DFT results

When KCd2AlTe4 (space group Pmn21) is calculated with r2SCAN, the mean atomic volume is 37.0 Å³ per atom. When KTaO3 (space group Fd-3m) is calculated with DD-r2SCANH with spin-orbit coupling, the calculated band-gap energy is 5.89 eV. In experiments on it, the band gap is 4.6 eV (powder). When La2BiO2 (space group Ibam) is calculated with r2SCAN+rVV10, the net spin moment is 0.00 μ_B/atom. When rock-salt InSe (space group Fm-3m) is calculated with isotropic Eliashberg theory in PBEsol, the superconducting transition temperature from isotropic Eliashberg theory is 7.3 K. We ran HSE06 on MgHf(BO3)2 (space group R-3) and found that its calculated band-gap energy is 6.80 eV. We ran r2SCAN on Sm3ThP4 (space group Cmmm) and found that its theoretical density is 6.78 g/cm^3, its energy relative to the most stable decomposition products is 0 meV per atom and its electronic density of states at the Fermi level N(EF) is 0.22 per eV per atom. When Ti2TaB4 (space group Imm2) is calculated with r2SCAN, with independent particles, the imaginary part of the film's refractive index at 193 nm is 1.97, the n (film, λ = 193 nm) is 2.10 and the thickness needed to block 193 nm light to OD 3 is 53 nm. When B22P3Se4 (space group P-3m1) is calculated with HSE06, the calculated band-gap energy is 3.33 eV. When VS (space group P63/mmc) is calculated with r2SCAN, the phonon MFP at 50% of cumulative κL at 300 K from the Boltzmann transport equation with r2SCAN is 46.5 nm and the 4ph share of heat-carrying phonon scattering at T = 300 K in r2SCAN is 6 %. We ran HSE06 on CdGa2GeAs4 (space group I-4) and found that its calculated minimum vertical gap between the valence and conduction bands is 0.49 eV. We ran HSE06 on NaInTe2 (space group I4/mcm) and found that its calculated minimum vertical gap between the valence and conduction bands is 1.53 eV. We ran HSE06 on Co4Rh2O9 (space group P-3c1) (temperature: 300) and found that its BTE-calculated κ_latt in the direction of easiest heat flow at 300 K (DFT-HSE06) is 61.62 W/(m·K), its isotopically pure mean κL at 300 K (HSE06, BTE) is 61.62 W/(m·K), its proportion of heat-carrying phonon scattering due to 4-phonon interactions at 300 K (Peierls-Boltzmann equation, HSE06 hybrid functional) is 1.0 %, its phonon mean free path at 50% cumulative lattice thermal conductivity at 300 K (BTE, HSE06) is 197.8 nm, its a-axis lattice thermal conductivity at 300 K (BTE, HSE06) is 61.62 W/(m·K) and its bb component of the lattice thermal conductivity tensor at 300 K (BTE with HSE06 force constants) is 61.62 W/(m·K). When Sb2Te (space group P-3m1) is calculated with r2SCAN+D4, the modulus of rigidity is 13 GPa and the modulus of elasticity is 36 GPa. We ran r2SCAN, with independent particles on TbPdSn (space group Pnma) and found that its imaginary part of the film's refractive index at 365 nm is 1.92 and its n (film, λ = 365 nm) is 2.61. We ran HSE06 on Ti2SnO6 (space group P-31m) and found that its calculated band-gap energy is 3.53 eV. We ran MPB, on r2SCAN with the gap of HSE06 on BeIn2S4 (space group Fd-3m) and found that its minimum wavelength for anomalous GVD in a waveguide is 650 nm. We ran r2SCAN+rVV10 on Cs2SnP2 (space group Ibam) and found that its mean atomic volume is 36.6 Å³ per atom. When the (110) surface of Mg4HfS6 (space group C2/m) (sites: 1) is calculated with the study of adsorption in the RPA (on RPBE's orbitals and r2SCAN's structures), the E_ads^RPA(H2O) is -0.98 eV. When Zn4Te3S (space group Pmc21) is calculated with r2SCANh (remark: without LO-TO splitting), the highest Γ-point phonon frequency is 288 cm-1. When Ca3In4O8 (space group I4/mmm) is calculated with r2SCAN, for the best-conducting or the mean polarisation, the ħω_p of the lowest plasmon (most conductive polarisation or polarisation average) is 2.03 eV. We ran r2SCAN on the (210) surface plane of CsAuGe2Cl6 (space group Pa-3) and found that its surface formation energy is 0.09 J/m2. We ran Boltzmann transport at a constant relaxation time (r2SCAN's bands fitted to HSE06's, with spin-orbit coupling) on BaSnGeSbAs (space group P42) (temperature: 300, bands: hse06, doping: 19) and found that its S (p = 10¹⁹ cm⁻³, T = 300 K, constant τ) is 145 uV/K, its hole conductivity effective mass at 300 K and a carrier concentration of 10¹⁹ cm⁻³ is 0.30 mₑ, its hole Fermi-surface complexity factor (carrier density 10¹⁹ cm⁻³, T = 300 K) is 0.8, its maximum p-type power factor at 300 K (τ = 10 fs) is 2.0 μW/(cm K²), its maximum p-type power factor along the best axis at 300 K (τ = 10 fs) is 2.0 μW/(cm K²) and its thermoelectric power factor (PF) anisotropy ratio, best/worst axis, with hole doping optimised for the best axis (T = 300 K) is 1.0. We ran r2SCAN on the (01-12) surface plane of Na3Ti4O8 (space group R-3m) and found that its surface formation energy is 0.80 J/m2. We ran HSE06 on BeWN2 (space group P63mc) and found that its calculated minimum vertical gap between the valence and conduction bands is 2.02 eV. We ran r2SCAN+rVV10 on FeHfTe (space group F-43m) and found that its K0 is 160 GPa. When Cs4NbInP4 (space group P21212) (temperature: 900, bands: hse06, carriers: holes, doping: 19) is calculated with phonons at Γ and the response to a field (r2SCAN), the static dielectric constant εs (AMSET input) is 10.9 and the effective polar phonon frequency in energy units is 15 meV. We ran r2SCAN on cubic Sc2O3 (space group Ia-3) and found that its K0 is 182 GPa. Experiment gives it a bulk modulus of 188 GPa (isothermal). We ran r2SCAN on YbNi3 (space group R-3m) (remark: the magnetic order is undecided) and found that its largest site-resolved magnetic moment is 0.48 Bohr magnetons, its saturation magnetisation μ_0M_s is 0.27 T, its absolute DOS spin polarization at EF is 73 % and its energy by which FM order is favored over the best competing order is -2 meV per magnetic atom. In experiments on it, the saturation moment per atom is 0.5 μB (probably not fully saturated). We ran r2SCAN on SrV3O9 (space group C2221) and found that its formation enthalpy is -2.49 eV atom⁻¹. We ran r2SCAN+rVV10 on CaAg7Al5 (space group Imm2) and found that its theoretical density is 6.83 g/cm^3, its energy relative to the most stable decomposition products is 2 meV per atom, its cohesion energy is 3.48 eV atom⁻¹ and its electronic density of states at the Fermi level N(EF) is 0.29 per eV per atom. We ran r2SCAN on Ca4HoAl15 (space group R-3m) and found that its modulus of rigidity is 63 GPa and its modulus of elasticity is 144 GPa. We ran PBEsol on LiNiPdSb (space group P4/nmm) and found that its K0 is 127 GPa.